monoclinic NiSrSi₂O₆ (space group C2/c) by PBE (remark: doubtful) -> conduction-band effective mass 2.71 m_e
hexagonal KAs₄O₆I (space group P6/mmm), (0001) in-plane biaxial strain of +1.5% by PBEsol -> conduction-band effective mass 0.36 m_e
monoclinic ordered Sn₀.₄Si₀.₆O₂ (space group C2) by r2SCAN -> conduction-band effective mass 0.84 m_e
trigonal MgBaNa₂PNO₈ (space group P3), +3.6% uniaxial deformation along [112̄0] by WC -> conduction-band effective mass 0.61 m_e
monoclinic HfLa₂CaO₆ (space group P2₁/c) by PBE -> conduction-band effective mass 1.93 m_e
Mo3WS8 (space group Pmm2) by PBE+D3(BJ) (remark: doubtful) -> conduction-band effective mass 0.67 m_e
LiC (space group Immm) by PBEsol -> conduction-band effective mass 0.56 m_e
AgCuBr2 (space group R3m), +1.5% uniaxial strain along [0001] by GFN1-xTB (tight binding) -> conduction-band effective mass 0.52 m_e
trigonal ordered Sn₀.₅Si₀.₅O₂ (space group P3̄m1) by PBEsol+U -> conduction-band effective mass 0.42 m_e
cubic TiSrO₃ by r2SCAN -> conduction-band effective mass 0.59 m_e; vs expt.: electron mass 1.5 mₑ (a cyclotron mass, at a low temperature, by quantum oscillations, on electron-doped single crystals)
bridgmanite (MgSiO3) (space group Pnma), +0.75% uniaxial strain along [100] by mBJ -> conduction-band effective mass 0.51 m_e
monoclinic Sr₃BaSi₄N₈ (space group Cm), +3% biaxial (001) strain at constant perpendicular cell length by PBEsol -> conduction-band effective mass 0.38 m_e
monoclinic Al₃B₅N₈ (space group Cm), +1% uniaxial deformation along [100] by GLLB-SC -> conduction-band effective mass 0.43 m_e
tetragonal In₂CaTe₄ (space group I4̄) by AM05 -> conduction-band effective mass 0.28 m_e
Al3AsP2 (space group P3m1) by r2SCAN -> conduction-band effective mass 0.32 m_e
TaNb2AsO10 (space group Pm) by PBE (remark: doubtful: it relaxed to a cell whose proportions differ from the given one's by over 8%) -> conduction-band effective mass 1.25 m_e
cubic TiO₂ (space group Fd3̄m), +2.4% biaxial (001) strain at constant perpendicular cell length by GFN1-xTB (tight binding) -> conduction-band effective mass 1.90 m_e; vs expt.: unstrained TiO2 (anatase, I41/amd): electron mass 1 m_e (smallest effective mass, slightly oxygen-deficient)
In3TeSeS (space group Cm), +1% biaxial strain in the (100) plane by PBE+D3(BJ) -> conduction-band effective mass 0.11 m_e
SrCaHf2O6 (space group P4/mmm), on the lattice of SrCaTi2O6 by PW91 -> conduction-band effective mass 0.41 m_e
orthorhombic GeF₂ (space group P2₁2₁2₁), (100) in-plane biaxial strain of +1% by PBE -> conduction-band effective mass 1.17 m_e
orthorhombic Sn₂ZrHfPb₄O₁₂ (space group Amm2), (100) in-plane biaxial strain of +1% by PBEsol (remark: doubtful) -> conduction-band effective mass 0.35 m_e
monoclinic Ti₂SiO₆ (space group C2), -3% uniaxial deformation along [001] by r2SCAN (remark: doubtful) -> conduction-band effective mass 1.83 m_e
orthorhombic ordered Mg₀.₄Zn₀.₆O (space group Imm2), -1.5% uniaxial deformation along [100] by PBEsol -> conduction-band effective mass 0.24 m_e
tetragonal BVO₄ (space group I4̄) by PBE (remark: doubtful) -> conduction-band effective mass 2.67 m_e
antifluorite Li₂Se by LDA -> conduction-band effective mass 0.37 m_e
ZrSiC2 (space group P3m1) by r2SCAN (remark: doubtful) -> conduction-band effective mass 0.58 m_e
monoclinic Pb₆SeS₅ (space group C2/m) by PBEsol (remark: doubtful) -> conduction-band effective mass 0.13 m_e
orthorhombic ordered AlP₀.₈As₀.₂ (space group Imm2) by r2SCAN (remark: doubtful) -> conduction-band effective mass 0.32 m_e
rhombohedral ordered Ga₀.₆Al₀.₄P (space group R3m) by PBEsol -> conduction-band effective mass 0.36 m_e
2H-SiC (space group P63mc), +2.4% biaxial strain in the (10-10) plane by GFN1-xTB (tight binding) -> conduction-band effective mass 0.57 m_e; vs expt.: unstrained SiC (phase not stated): electron mass 0.6 m_e
trigonal Ge₂Y₂Te₅ (space group P3̄m1) by r2SCAN+rVV10 -> conduction-band effective mass 0.63 m_e
monoclinic HfGeSi₄N₈ (space group Pm), (001) in-plane biaxial strain of +1.2% by PBE -> conduction-band effective mass 0.91 m_e